With HSE06, we obtain for NaGeTaO5 [C2/c] a calculated band gap of 5.1 eV.
With PBEsol, we obtain for CoNi2Sn4 [#12] a net spin moment of 0.0 Bohr magnetons per atom.
With r2SCAN+rVV10, we obtain for Sc4GeTe3(010) [#65] a surface energy per unit area of 0.7 J/m^2.
Calculations on Ca2Ni2Cu [#71] with r2SCAN yield an imaginary part of the interband dielectric function averaged over 800–2500 nm of 29.6, an average 700–1350 nm optical absorption per particle volume for a small spherical nanoparticle in water of 6.5 μm² per μm³ and an average 400–700 nm optical absorption per particle volume for a small spherical nanoparticle in water of 18.1 μm² per μm³.
With r2SCAN, we obtain for Ba2LaNbO6 [#12] a calculated band gap of 3.6 eV.
Calculations on In2SnSe [I-42d] with Boltzmann equation in r2SCAN+rVV10 yield a Wigner coherence term as a fraction of the total lattice thermal conductivity at room temperature (r2SCAN, Boltzmann transport) of 2.81 % and a mean phonon Γ/ω at room temperature (r2SCAN BTE) of 2.10 %.
Calculations on Cr5B2P [#140] with G0W0@r2SCAN yield a τ_e at 2 eV (G₀W₀) of 3.5 fs, a G0W0 electron inelastic mean free path at 2 eV of 0.5 nm, a G0W0 electron inelastic mean free path at 5 eV of 0.3 nm, a hot-hole lifetime at 2 eV (G0W0) of 4.9 fs and a hot-hole inelastic mean free path λ_h at 2 eV from one-shot GW of 0.8 nm.
In experiments on InSiTe3 (P-3), the thermal conductivity is 0.75 W/(m K) (polycrystal, 95% dense, 295 K, laser flash). With r2SCAN+rVV10, we obtain for InSiTe3 [P-31m] a r2SCAN phonon thermal conductivity in the a direction at room temperature from Boltzmann transport theory of 2.48 W/m-K, a κ_lat,b (300 K, BTE, r2SCAN) of 2.48 W/m-K, a phonon thermal conductivity along the c axis at room temperature from r2SCAN Boltzmann transport calculations of 0.89 W/m-K, a Λ_50 at room temperature (phonon BTE, r2SCAN) of 44.7 nm, an isotopically pure average lattice thermal conductivity at room temperature (r2SCAN, BTE) of 1.97 W/m-K and a r2SCAN BTE 4ph share of heat-carrying phonon scattering at room temperature of 6.3 %.
In experiments on MgSe (zinc blende, F-43m), the band gap is 4.05 eV (300 K). With DD-RSH-CAM with spin-orbit coupling, we obtain for wurtzite MgSe [#186] a calculated band gap of 4.5 eV.
Calculations on Ba2Ca2P2O [I4/mmm] with r2SCAN+rVV10 yield a mass density of 4.04 g/cm3, an energy above the convex hull of competing phases of -67 meV per atom and a cohesive energy E_c of 4.63 eV per atom.
Calculations on Ca2NbN2 [#164] with r2SCAN+rVV10 yield a mass density of 4.16 g/cm3, an energy above the convex hull of competing phases of 104 meV per atom, a cohesive energy E_c of 5.25 eV per atom and a density of states at the Fermi level of 0.61 per eV per atom.
Calculations on Ti3Co4Cu(11-23) [#166] with r2SCAN yield a WF of 4.0 eV.